First-principles data

BeZn₃S₄ in P3m1, #156, -2% biaxial strain in the (11-20) plane
functional: PBEsol+D3
average electron effective mass: 0.21 m_0

AlBN₂ in Cm, #8
functional: PET-MAD-S 1.6 (machine-learned potential)
volume: 8.9 Å³/atom

HfMo₂VO₈ in P4̄m2, #115
functional: PET-OMat-S (machine-learned potential)
remark: doubtful: it relaxed to a cell whose proportions differ from the given one's by over 8%
elastic modulus C44: 32.00 GPa
Voigt-Reuss-Hill Poisson ratio ν_VRH: 0.380
longitudinal wave speed c_L in a polycrystal: 6.310 km s⁻¹
transverse sound velocity v_t of the polycrystalline aggregate: 2.780 km s⁻¹
Debye characteristic temperature from elastic data: 396.0 K

ordered CdS₀.₅Se₀.₅ in P3m1, #156, -2.4% biaxial strain in the (0001) plane
functional: Stillinger-Weber (force field)
strain energy: 12.27 meV/atom
mean in-plane stress (negative in compression): -3.223 GPa

L12 Ni3Pt in Pm-3m
functional: DFT-r2SCAN
net spin moment: 0.68 μB per atom
measured: saturation moment per atom = 0.38 μB (Cu3Au type (L1_2), ordered, annealed, ordered; extrapolated to 0 K)

CuZnPb₂O₆ in R3, #146
functional: DFT-PBE
remark: doubtful
net spin moment: 0.11 μB per atom

SrNiAlO₄ in C2, #5
functional: DFT-r2SCAN
maximum site-projected spin moment: 1.810 Bohr magnetons

WMoO6, sheet
functional: HSEsol
remark: doubtful
ionization potential: 9.19 eV

Ca₃PbF₈ in Pm3̄m, #221
functional: PBEsol+D3
frequency of the lowest Γ-point optical mode (negative values denote imaginary frequencies): 112.7 cm⁻¹

cubic PbTiO3 in Pm-3m, started as Pm-3m
functional: DFT-PBE
energy difference ΔE with respect to the I4/m phase: 39.20 meV/atom

hcp elemental gadolinium
functional: PBEsol+SOC
net spin moment: 7.45 μB per atom
measured: saturation moment per atom = 7.55 μB (bulk)

ordered Si₀.₅Ge₀.₅ in Pmma, #51
functional: Tersoff (force field)
remark: without LO-TO splitting
ω_max(Γ): 511 cm⁻¹
measured: Si0.5Ge0.5 (diamond-type random alloy, Fd-3m): highest zone-centre phonon = 490 cm⁻¹ (film, 300 K, Raman scattering)